As measured, MoS1.5Se0.5 (alloy, P63/mmc) has an optical gap of 1.79 eV (1 layer, photoluminescence).
Task: estimate the HSE06@PBE result for ordered MoS1.5Se0.5 (P21/m) (+2.4% biaxial strain parallel to (001), zero out-of-plane strain).
Answer: calculated E_gap 1.02 eV

Q: What does GGA-PBE give for Cr2NbC3 (P-3m1)?
A: The calculated E_gap is 0.00 eV.

Task: estimate the LDA result for CuGaTi2Se6 (P4/mmm).
Answer: calculated E_gap 0.00 eV

Task: estimate the mBJ result for SrTi2SnO6 (P4/mmm).
Answer: calculated E_gap 1.86 eV

Task: estimate the GGA-PBE result for VNbAl6 (C2/m) (at 8 GPa).
Answer: calculated E_gap 0.00 eV

Task: estimate the HSE06@PBE result for WMo3S7Te (P3m1) (biaxially strained by -2% in the (0001) plane).
Answer: calculated E_gap 0.92 eV

Q: What does r²SCAN give for Ca4CCl4 (I4/mmm)?
A: The calculated E_gap is 1.10 eV.

Task: estimate the GGA-PBEsol result for Al3Ga3WO12 (R3).
Answer: calculated E_gap 3.05 eV

Q: What does LDA give for ZrSn3S3Se5 (P3m1)?
A: The calculated E_gap is 0.41 eV.

Task: estimate the GW (G₀W₀@PBE) result for ordered Al0.5Ga0.5N (P3m1).
Answer: calculated E_gap 4.32 eV

Task: estimate the GGA-PBE result for In3Ga2AlN6 (P3m1).
Answer: calculated E_gap 0.51 eV

Q: What does HSE06@PBE give for BaMgS2 (R-3m)?
A: The calculated E_gap is 2.84 eV.

Q: What does LDA give for Nb3AsP2 (C2)?
A: The calculated E_gap is 0.00 eV.

In experiments on unstrained ZrO2 (phase not stated), the band gap is 5.8 eV (indirect).
Task: estimate the GW (G₀W₀@PBE) result for anatase-type ZrO2 (I41/amd) (+1.5% biaxial strain in the (001) plane).
Answer: calculated E_gap 5.45 eV

Task: estimate the HSE result for Cr2BiBr2I (Pmm2).
Answer: calculated E_gap 0.00 eV

Task: estimate the LDA result for Zr2Br5Cl3 (P1) (+2.4% biaxial strain in the (010) plane, other dimensions held).
Answer: calculated E_gap 2.70 eV

Q: What does optB88-vdW give for ordered Bi2Se0.5S0.5 (P-3m1)?
A: The calculated E_gap is 0.00 eV.

Q: What does PBE+D3(BJ) give for ScB7N8 (Cm) (+2% strain applied along the [010] axis)?
A: The calculated E_gap is 1.43 eV.

Task: estimate the AM05 result for ordered Sn0.25Si0.75 (R3m).
Answer: calculated E_gap 0.17 eV

Q: What does vdW-DF-cx give for TaWRh6 (P4/mmm) (cell parameters taken from TaWCo6)?
A: The calculated E_gap is 0.00 eV.

Q: What does GGA-PBE give for LiAg2 (P2/m) (+1.5% uniaxial strain along [010], other dimensions held)?
A: The calculated E_gap is 0.00 eV.

As measured, unstrained BiTeCl (polar hexagonal layered, P63mc) has a band gap of 0.7 eV (optical spectroscopy).
Task: estimate the GW (G₀W₀@LDA) result for BiTeCl (bismuth tellurochloride) (P63mc) (+2% biaxial strain parallel to (0001), zero out-of-plane strain).
Answer: calculated E_gap 1.64 eV

Task: estimate the GGA-PBEsol result for TiSiO4 (F-43m).
Answer: calculated E_gap 4.13 eV

Q: What does HSE06@PBE give for WMoSeTe3 (P3m1) (biaxially strained by -3% in the (0001) plane)?
A: The calculated E_gap is 1.02 eV.